First-principles data

Formula & Symmetry & System & Functional & Remark & Result & experiment \\
\hline
TiMo3N2 & Imm2 & - & PBEsol & - & density of states within about 0.2 eV of the Fermi level 0.396 states/eV per atom & - \\
AuBiSbCl & R3m & at 1 GPa & LDA & doubtful & hole mass (harmonic mean over directions) 0.204 m_e & - \\
monoclinic Cr3Te4 & - & without spin polarization & PBE & doubtful: it includes the strain energy of another functional's geometry & energy relative to the ferromagnetic start 1115 meV per Cr atom & - \\
Cl4Fe3Ga3N4 & Imm2, no. 44 & biaxially strained by +0.8% in the (001) plane & PBEsol & - & density of states within about 0.4 eV of the Fermi level 0.475 states/eV per atom; spin polarisation near the Fermi level -20.46 %; largest spin moment on one atom 3.362 μB; energy relative to the unstrained cell 0.793 meV/atom; mean in-plane stress, positive in tension 1.167 GPa & - \\
ordered AlP0.25As0.5Sb0.25 & Aem2, no. 39 & - & PET-MAD-S 1.6+D3(BJ) (machine-learned potential) & - & bulk modulus 66 GPa & - \\
A-type Nd2O3 & - & - & PBE & - & density of states within about 0.2 eV of the Fermi level 4.385 states/eV per atom; spin polarisation near the Fermi level 100 %; largest spin moment on one atom 2.986 μB & ordered moment 1.87 μB (for Nd, give or take 0.1, at 0.28 K, by neutron diffraction, on a polycrystal) \\
F6RbSb & R-3, no. 148 & +2.4% equibiaxial strain in (10-10), other strain components zero & PBE0@PBE & - & calculated band gap 8.23 eV & - \\
C & - & sheet, -1% uniaxial strain in its plane, at right angles to a shortest lattice vector & rSCAN & doubtful: the k-mesh, or the interpolation on it, may be too coarse; without LO-TO splitting & highest zone-center phonon 1656 cm-1 & - \\
KYHf2O6 & Fm-3m & - & PBE & - & density 6.910 g/cm³; mean distance to the nearest neighbour 2.229 Å; lattice constant a 8.235 Å; mean distance from the Y site to its 12 nearest neighbours 2.912 Å & - \\
AlB2In2P5 & R3m, no. 160 & - & PET-OMat-S (machine-learned potential) & - & volume 19.0 Å³/atom & - \\
B6P & R-3m & - & r2SCAN & - & volume 8.7 Å³/atom & - \\
GeSe & F-43m & - & r2SCAN & doubtful: it includes the strain energy of another functional's geometry & energy relative to the rocksalt structure 283.5 meV/atom & - \\